DFT results

InGaNAs (R3m); PBE+D3; N(E) within ~0.4 eV of E_F 0.309 states/eV per atom
As₂O₆Pb (P-31m); DFT (LDA) (remark: doubtful: it includes the strain energy of another functional's geometry); formation energy -1.52 eV atom⁻¹
rhombohedral tungsten disulphide, two-dimensional crystal, 1 layer; vdW-DF-cx; conduction band minimum below the vacuum level 3.85 eV
Ag₂F (disilver fluoride) (P-3m1), (11-20) slab, 7.2 Å film; PET-MAD-S 1.6 (machine-learned potential); surface energy 0.76 J/m2
MoS₃TaTe (P3m1), In-on-Ta substitution (In(Ta)), 1 in 4; PBE+D3(BJ); cell parameter a 3.353 Å; unit-cell parameter c 12.33 Å; ⟨d_NN⟩ (dopant site, 6-fold coordination) 2.600 Å; atomic volume change ΔΩ/Ω_0 2.539 %
L12 Cu₃Fe; PET-OMat-S (machine-learned potential) (remark: not the ground state); incompressibility 131 GPa
tetragonal stannous oxide, two-dimensional crystal, 3 layers; DFT (LDA); calculated E_gap 0.68 eV; vs measured: SnO (P4/nmm): optical gap = 4.2 eV (nanostructure, 1 layer, electron energy-loss onset)
GeSeS (I212121); r2SCAN+D3(BJ) (remark: doubtful: it includes the strain energy of another functional's geometry); ΔE_mix vs. I-42d GeSe₂ and I-42d GeS₂ 4.501 meV per atom
NiO₂Sr(001) slab (Cmcm), 5.6 Å film; DFT-PBEsol; work function φ 3.37 eV
MnP-type ZrTe (Pnma), (001) surface, 14.1 Å film; DFT-PBE; calculated E_gap 0.00 eV
3R-molybdenum(IV) sulfide (R3m), two-dimensional crystal, 2 layers; PET-OMat-S+D3(BJ) (machine-learned potential); cleavage energy 0.50 J/m2
CN₂Nb₂W (Amm2), Sb-on-Nb substitution (Sb(Nb)) (next to 2 C and 4 N), 1 in 10; SevenNet-l3i5 (machine-learned potential); substitutional energy 4.62 eV
Al₅As₆In (P-3m1); MACE-MPA-0 (machine-learned potential); elastic tensor component C44 28.63 GPa; Poisson's ratio (Hill) 0.332
O₄Sn₃Zn (Pmm2), two-dimensional crystal, 1 layer; PBE+D3(BJ); cleavage energy 0.40 J/m2
Bi₂GaS₆Sb, two-dimensional crystal; DFT (LDA) (remark: doubtful); ionization potential 5.99 eV
CSiTi₂(100) slab (P2₁/m), 4.7 Å film; DFT-PBE; average nearest-neighbor distance 2.252 Å; z_max − z_min of the slab's atomic positions 3.240 Å; separation of the closest pair of atoms 2.118 Å